According to r²SCAN, a (0001) slab of rhombohedral Al2 Mg3 Ni3 in R-3m (no spin) has a surface energy σ of 1.55 J/m².

According to r²SCAN, YSc2O4 in Pnma has a magnetic moment of 0.00 μ_B/atom.

At the r²SCAN level, orthorhombic Al2 La1 N3 in Cmc2₁ shows a density ρ of 4.93 g/cc, an energy above the convex hull of competing phases of 44 meV/atom and a cohesive energy of 5.81 eV/atom.

At the r²SCAN level, tetragonal Co2 Ni7 Si3 in P4/mmm shows a modulus of elasticity in shear of 123 GPa and a Young's modulus of 313 GPa.

According to r²SCAN, orthorhombic Ba3 Cs1 Ge4 in Pmmn has a bulk modulus of 24 GPa.

According to r2SCAN+rVV10, a (10-10) slab of trigonal Al3 Te6 Y1 in P-31c has a surface energy σ of 0.40 J/m².

According to r²SCAN, a (110) slab of cubic Ge7 Ir3 in Im-3m has an electron work function of 4.46 eV.

At the r²SCAN level, orthorhombic PtGe₂ (platinum digermanide) in Pnnm shows a V/N of 17.7 Å³ per atom. Experiment gives PtGe2 (Pnnm) a volume of 17.39 Å³/atom (diffraction).

At the HSE06 level, Pb4Zr3TiO12 in Pm shows a V/N of 14.1 Å³ per atom.

At the HSE06 level, Sr7Si21N32 in Pm shows a computed E_gap of 3.03 eV.

At the a calculation of effective masses (r2SCAN on HSE06's structure, without spin-orbit coupling) level, triclinic Al1 B3 Be6 Ga8 N24 Si6 in P1 shows a separation ΔE between the top valence band and the next lower band at the hole band edge of 0.03 eV.

According to r²SCAN, triclinic N42 Ti35 Zr1 in P1 has a density ρ of 4.92 g/cc, an energy above the convex hull of competing phases of 52 meV/atom, a cohesive energy of 6.54 eV/atom and a D(EF) of 0.17 per eV per atom.